Computed values

## SrY$_4$In$_5$ (space group P4/mmm)
r2SCAN results
Sr 4d partial density of states at the Fermi level per eV per Sr atom: 0.55
Y 4d partial density of states at the Fermi level per eV per Y atom: 0.77
In 5s partial density of states at the Fermi level per eV per In atom: 0.058
In 5p partial density of states at the Fermi level per eV per In atom: 0.27

## RbRuCl6 (space group Cccm)
r2SCAN+rVV10 results
m$_h$* (∥ c): 2.2 mₑ
effective mass of holes in the a direction: 2.8 mₑ
hole eff. mass (b direction): 7.2 mₑ

## LaRhZn$_2$ (space group Cmcm)
r2SCAN results
bare conduction-electron plasma energy E$_p$: 4.02 eV
lowest of the three principal unscreened plasma energies: 2.88 eV
lowest plasmon frequency: 11.99 eV
solar absorptance α$_s$ (opaque): 42 %
visible transmittance T$_{vis}$ at a film thickness of 10 nm: 25 %
spectral width of the hyperbolic regime: 0.00 eV

## Cu2InRuO6 (space group P-1)
r2SCAN shifted to the HSE06 gap results
index of refraction at 589 nm along a principal axis tilted 42° from a: 2.97
principal refractive index at 589 nm (54° from b): 3.15
refractive index at 36° from [001] at a wavelength of 589 nm: 3.33

## K$_2$PtNp$_3$O$_{12}$ (space group R$\bar{3}$m)
r2SCAN+U results
distance to the convex hull: 75 meV atom⁻¹
D$_{calc}$: 6.26 g cm⁻³

## Ca$_5$CdPb$_3$ (space group P6$_3$/mcm)
r2SCAN results
mean Ca Bader volume: 16.1 Å³
mean Cd Bader volume: 34.0 Å³
mean Pb Bader volume: 52.4 Å³

## LaAgI4 (space group C2/m)
HSE06 results
calculated bandgap: 2.52 eV

## C$_{15}$H$_8$ClN$_2$O$_3$Re (space group C2/m)
r2SCAN+rVV10 results
average Bader charge of N: -1.34 e
average Bader charge of H: 0.11 e
average Bader charge of Re: 1.56 e
average Bader charge of C: 0.31 e
average Bader charge of O: -1.22 e
average Bader charge of Cl: -0.68 e

## PbCuCoF$_6$ (space group C2/c)
r2SCAN+U results
ΔH$_f$: -2.23 eV atom⁻¹

## Au3In2Sb2 (space group C2/m)
r2SCAN results
stiffness matrix element C$_{11}$: 115 GPa
stiffness matrix element C$_{12}$: 52.5 GPa
stiffness matrix element C$_{13}$: 56.4 GPa
stiffness matrix element C$_{22}$: 108 GPa
stiffness matrix element C$_{23}$: 64.9 GPa
stiffness matrix element C$_{33}$: 104 GPa

## VPd8Al2 (space group C2/m)
r2SCAN results
V 3d orbital occupancy per atom: 3.6
V 3d-band center vs. E$_F$ (occupied states): -1.88 eV
Pd 4d orbital occupancy per atom: 9.3
Pd 4d-band center vs. E$_F$ (occupied states): -3.06 eV
Al 3p orbital occupancy per atom: 2.0
Al 3p-band center vs. E$_F$ (occupied states): -3.97 eV

## Ba$_4$Se$_3$S (space group Cmmm)
r2SCAN+rVV10 results
band-gap shift per unit pressure: -37.2 meV/GPa
calculated dE_g/d ln V: 1.56 eV
calculated a$_V$ (lowest direct gap): 1.56 eV
bulk modulus (K): 42.0 GPa

## YIrAsO (space group P4/nmm)
r2SCAN results
reflectivity for light of wavelength 450 nm: 39 %
reflectivity for light of wavelength 550 nm: 35 %
reflectivity for light of wavelength 633 nm: 32 %
reflectivity for light of wavelength 650 nm: 32 %

## Sr$_3$Cr(BO$_3$)$_3$ (space group R$\bar{3}$)
r2SCAN+U results
distance to the convex hull: 0.0 meV atom⁻¹
D$_{calc}$: 4.38 g cm⁻³

## Ba2VO4 (space group P21/c)
r2SCAN+U results
electron effective mass m*: 6.10 mₑ

## ScPt (space group Cmcm)
r2SCAN results
mean atomic volume: 18.6 Å3/atom
observed: ScPt (Pm-3m): volume = 17.48 Å³/atom (diffraction)

## SrLaPSe (space group R3m)
r2SCAN+rVV10 results
Pugh's ductility index (B/G): 1.57
longitudinal wave speed c$_L$: 4.76 km/s
transverse sound velocity: 2.80 km/s
mean acoustic wave velocity: 3.10 km/s
θ$_{Debye}$: 300 K
κ$_L$,min: 0.61 W/(m·K)

## Sr$_3$CoPtO$_6$ (space group C2/c)
r2SCAN+U shifted to the HSE06 gap results
static refractive index n(0): 2.06
high-frequency dielectric constant: 4.25
index of refraction n for 589 nm light: 2.11
long-wavelength birefringence: 0.090
birefringence at 589 nm: 0.101
Abbe number (ν$_d$): 29

## LaFe$_2$Ga$_2$C (space group P4/mmm)
r2SCAN results
stiffness matrix element C$_{11}$: 223 GPa
stiffness matrix element C$_{12}$: 73.9 GPa
stiffness matrix element C$_{13}$: 66.5 GPa
stiffness matrix element C$_{33}$: 194 GPa
stiffness matrix element C$_{44}$: 88.8 GPa
stiffness matrix element C$_{66}$: 83.7 GPa

## In$_2$AlF$_5$ (space group Cmcm)
r2SCAN+rVV10 results
distance to the convex hull: 95 meV atom⁻¹
cohesive energy of the solid: 4.49 eV atom⁻¹
D$_{calc}$: 4.03 g cm⁻³

## LaCuAl (space group P2$_1$/c)
r2SCAN results
Al 3p orbital occupancy per atom: 2.3
Al 3p-band center vs. E$_F$ (occupied states): -2.08 eV

## SrLaMnRuO6 (space group Pc)
r2SCAN+U results
absolute difference between majority- and minority-spin VBM energies: 0.86 eV
energy separation between the spin-up and spin-down conduction band minima: 1.99 eV

## HfFeIrAl (space group F-43m)
r2SCAN results
elastic shear modulus: 128 GPa
E-modulus: 321 GPa
Poisson's ratio σ: 0.25
D$_{calc}$: 13 g cm⁻³
bulk modulus (K): 216 GPa
universal anisotropy factor A$_U$: 0.01

## Ag(NH$_3$)CN (space group Pbcm)
r2SCAN+rVV10 results
compression modulus: 22 GPa